Computed values

With MS2, we obtain for CuGaIrPd in F-43m, #216 (5 GPa) an average volume per atom of 13.0 Å^3/atom.
With DFT-r2SCAN, we obtain for RuO2 in P42/mnm (+1.5% uniaxial strain along [100]) an average volume per atom of 10.4 Å^3/atom. As measured, unstrained RuO2 (P42/mnm) has a volume of 10.46 Å³/atom (diffraction).
Calculations on B4MnZr2 in Immm, #71 with r²SCAN+rVV10 yield a magnetic moment of 0.37 μB/atom.
With DFT-r2SCAN, we obtain for GaPd6Y in P4/mmm, #123 a ρ(300 K) of 28.7 uOhm cm.
With PET-MAD-S 1.6 (machine-learned potential), we obtain for MgPdRhZn in F-43m, #216 a vL (polycrystal) of 5.040 km/s, a polycrystalline transverse sound velocity of 2.745 km/s and a θD from elastic constants of 376.4 K.
With DFT-r2SCAN, we obtain for InS (indium monosulfide) in Pnnm, #58 ((001)-plane biaxial strain: +0.5%) a low-frequency dielectric constant of 13.6.
With DFT-PBEsol, we obtain for RuPt2Li in P4/mmm a second-order elastic constant C13 of 78.06 GPa, a second-order elastic constant C33 of 141.6 GPa, a second-order elastic constant C44 of 79.78 GPa, an isotropically averaged Drude plasma energy of 6.290 eV, an ab-plane unscreened plasma frequency of 7.210 eV and a bare c-axis plasma frequency ωp,c of 3.833 eV.
Calculations on CoO2Pd delafossite with SG4 yield an average DOS within approximately ±0.2 eV of the Fermi level of 0.185 states/eV per atom and a Fermi-surface average of vF of 4.597 10⁵ m/s.
With r²SCAN+SOC, we obtain for GaMg4Sn in P4/mmm, #123 an average DOS within approximately ±0.2 eV of the Fermi level of 0.348 states/eV per atom.
With HSE12s, we obtain for AgAlZr2 in P4/mmm, #123 (fixed MgZr2Al cell) an average DOS within approximately ±0.2 eV of the Fermi level of 0.796 states/eV per atom and a Fermi-surface average of vF of 5.092 10⁵ m/s.
With DFT-PBEsol, we obtain for BaMgPd2Zn in I-4m2, #119 a formation energy per atom of -0.50 eV atom⁻¹.
With DFT-PBEsol, we obtain for Ca6Se8Zr in Fm-3m, #225 (+2.4% biaxial strain parallel to (111), zero out-of-plane strain) an E_strain of 9.611 meV per atom and a mean in-plane stress (negative in compression) of 2.319 GPa.
Calculations on NbPt in Amm2, #38 (+1% strain applied along the [001] axis) with SCAN+rVV10 yield an average DOS within approximately ±0.2 eV of the Fermi level of 0.818 states/eV per atom, an E_strain of 1.065 meV per atom and a uniaxial stress (tension positive) of 2.140 GPa.
With rSCAN, we obtain for BaZnGa in P-6m2 an average DOS within approximately ±0.2 eV of the Fermi level of 0.824 states/eV per atom and a Fermi-surface average of vF of 4.054 10⁵ m/s.
With vdW-DF-C09, we obtain for CaLaPdCu in F-43m an average DOS within approximately ±0.2 eV of the Fermi level of 0.635 states/eV per atom and a Fermi-surface average of vF of 4.972 10⁵ m/s.
Calculations on As4IrNiRu2Sr2 in C222, #21 ((010)-plane biaxial strain: -3.6%) with DFT-HSE06 yield a wavenumber of the lowest-lying optical phonon at the Brillouin zone centre (negative if imaginary) of 21.65 cm^-1.
Calculations on CaPdGa2Si in Imm2 with DFT-r2SCAN (remark: doubtful: two programs disagree under PBEsol) yield a cell parameter along the c axis of 10.66 angstrom.
With DFT-r2SCAN, we obtain for ZnCN2 (zinc cyanamide) in R-3m, #166 an effective mass of electrons of 0.67 m_e.
With DFT-PBEsol, we obtain for BaPb3S6Zn2 in C2/m, #12 (remark: doubtful) a hole conductivity effective mass (directional harmonic mean) of 0.382 m_e.
With DFT-HSE06, we obtain for wurtzite InP in P63mc (-1.6% biaxial strain in the (11-20) plane) a computed minimum vertical band gap of 1.540 eV. In the lab, InP (P63mc) shows a band gap of 1.42 eV (nanostructure, 300 K, photoluminescence).
With LMBJ, we obtain for ordered Hg0.5Cd0.5S0.5Se0.5 in P6_3mc, #186 a hole conductivity effective mass (directional harmonic mean) of 0.343 m_e.
Calculations on Si2Se3O in C2 with AFQMC yield an atomization energy per atom of 4.380 eV atom⁻¹.
With DFT-HSE06, we obtain for m-hafnium oxide (6 GPa) a computed minimum vertical band gap of 5.882 eV. Experiment gives HfO2 (monoclinic, P21/c) at ambient pressure a smallest direct gap of 5.61 eV (powder, 300 K, diffuse reflectance).
With PET-OMAD-S (machine-learned potential), we obtain for AgHg2AlSe4 in I-42m (remark: without LO-TO splitting) a maximum zone-center phonon frequency (no LO-TO splitting) of 335 cm^-1.